[DFT (PBE)] NbO2 in C2/m (remark: doubtful: it includes the strain energy of another functional's geometry): heat of formation = -2.5 eV/atom [lab value: NbO2 (I41/a): formation enthalpy -190 kcal/mol, or -2.746 eV/atom (298 K)]
[PET-OMAD-S (machine-learned potential)] ZrWGe in Ima2: heat of formation = -0.3 eV/atom
[rSCAN] willemite-II Si3N4 in I-43d (remark: doubtful: it includes the strain energy of another functional's geometry): heat of formation = -1.2 eV/atom [lab value: Si3N4 (β, P63): formation enthalpy -827.8 kJ/mol]
[DFT (PBEsol)] HfSSe, ultrathin sheet: heat of formation = -1.5 eV/atom
[r2SCAN meta-GGA] cubic perovskite CdCsBr3: heat of formation = -1.6 eV/atom [lab value: CdCsBr3 (P63/mmc): formation enthalpy -743 kJ/mol, or -1.54 eV/atom (powder, 298.1 K, solution calorimetry)]
[DFT (PBE)] Ga2AuNiEr in P4/nmm: heat of formation = -0.6 eV/atom
[DFT (PBE)] GePb5C5Sn in Cm (remark: doubtful: it includes the strain energy of another functional's geometry): heat of formation = 1.2 eV/atom
[DFT (PBEsol)] Co3IrSi4 in R3: heat of formation = -0.7 eV/atom